First-principles data

When ordered HfSn₀.₅Si₀.₅O₄ (I4̄m2) is calculated with PET-OMAD-S (machine-learned potential), the volume is 11.8 Å³/atom.
We ran GGA-PBEsol on WMo2 (Fmmm) and found that its lattice constant a is 3.138 Å, its lattice constant b is 4.439 Å, its lattice constant c is 13.30 Å, its density is 13.47 g/cm³, its mean distance to the nearest neighbour is 2.711 Å and its shortest distance from Mo to its first shell of neighbours is 2.707 Å.
When Pb₂HgH₆ (I4/mmm) is calculated with LDA, the volume is 11.7 Å³/atom.
When KTaO3 (Pm-3m) is calculated with GGA-PBEsol, the lattice constant a is 3.990 Å, the density is 7.006 g/cm³ and the mean distance to the nearest neighbour is 2.160 Å. Experiment gives it a = 3.988 Å (cubic perovskite) and a density of 6.97 g/cm³ (perovskite).
We ran r²SCAN on Au₂In₆Sn (P3̄m1) and found that its volume is 25.8 Å³/atom.
We ran HSE06@PBE on LuInTa2O8 (P2) (+3% biaxial strain in the (001) plane) and found that its calculated smallest direct gap is 5.424 eV.
We ran MACE-MPA-0 (machine-learned potential) on rutile tin dioxide (+2.4% shear strain between [001] and [100]) and found that its energy relative to the unstrained cell is 1.937 meV/atom and its shear stress is 2.065 GPa.
When GaSb₃STe₂Se₃ (Cm) is calculated with GGA-PBE (remark: doubtful: it includes the strain energy of another functional's geometry), the formation energy is -0.18 eV/atom.
When CdZnS2 (P3m1) (+1.5% biaxial strain in the (0001) plane) is calculated with GGA-PBE, the strain normal to the (0001) plane is -1.040 %.
When ordered Sn₀.₅Ge₁.₅SiN₄ (Pm) is calculated with MACE-MPA-0 (machine-learned potential), the bulk modulus is 163 GPa.
We ran PET-OMat-S (machine-learned potential) on KMoAsCl2 (P-6m2) (remark: without LO-TO splitting) and found that its highest zone-center phonon frequency is 275 cm-1.
When ZrTa2C3 (P-3m1) (+2.4% uniaxial strain along [0001]) is calculated with GGA-PBEsol, the volume is 11.6 Å³/atom.
We ran GGA-PBEsol on BaTeF₆ (Fdd2) (+1% uniaxial strain along [010]) and found that its calculated smallest direct gap is 5.179 eV.
When ordered LiTa₀.₅Nb₀.₅O₃ (R3̄) is calculated with GGA-PBEsol, the volume is 10.6 Å³/atom.
We ran HSE06@PBE on 8H-silicon carbide (-0.5% uniaxial strain along [1-100]) and found that its calculated band gap is 2.62 eV. Measurements on unstrained SiC (8H, P63mc) find a band gap of 2.86 eV (indirect, exciton gap).
We ran PET-OMAD-S (machine-learned potential) on InGa₂P₂Sb (P3m1) and found that its volume is 24.3 Å³/atom.